ordered Cr$_{2}$Se$_{0.5}$S$_{2.5}$ (C2) was studied in HSE06 hybrid DFT, where its theoretical band gap equals 1.24 eV.

Within r2SCAN meta-GGA, Ta$_{3}$YN$_{6}$ (P2$_{1}$/m) is found to have a theoretical band gap of 0.06 eV.

Within HSE06 hybrid DFT, Sc$_{2}$O$_{5}$Se (P2$_{1}$/c) is found to have a theoretical band gap of 5.83 eV.

CaBaB$_{4}$C$_{4}$ (P4/nbm) was studied in HSE06 hybrid DFT, where its theoretical band gap equals 0.67 eV.

Experiment gives Al2ZnSe4 (I-4) a band gap of 3.52 eV (13 K, optical energy gap). Al$_{2}$ZnSe$_{4}$ (P-3m1) was studied in HSE06 hybrid DFT, where its theoretical band gap equals 0.83 eV.

In the lab, Se0.5Te0.5 (alloy, P3121) shows an optical gap of 0.75 eV (approximate, nominal composition, optical absorption). TeSe (P1) was studied in G0W0 with spin-orbit coupling, where its theoretical band gap equals 0.83 eV.

Bi$_{2}$YNa$_{2}$Cs (Pbcm) was studied in r2SCAN meta-GGA, where its theoretical band gap equals 1.25 eV.

As measured, GaTe (C2/m) has a band gap of 1.79 eV (roughly, extrapolated from 10 K, by photoreflectance, on a single crystal). monoclinic GaTe (C2/m) was studied in DD-RSH-CAM with spin-orbit coupling, where its theoretical band gap equals 2.08 eV.

Measurements on AlN (F-43m) find a band gap of 5.4 eV (zincblende, 298 K). Within HSE06 hybrid DFT, AlN (F-43m) is found to have a theoretical band gap of 4.56 eV.

Within HSE06 hybrid DFT, B$_{2}$S (I4$_{1}$/amd) is found to have a theoretical band gap of 1.61 eV.

GaZrSi$_{2}$ (I4/mmm) was studied in r2SCAN meta-GGA, where its theoretical band gap equals 0.00 eV.

Fr$_{8}$Te$_{3}$ (Pm-3m) was studied in HSE06 hybrid DFT, where its theoretical band gap equals 0.24 eV.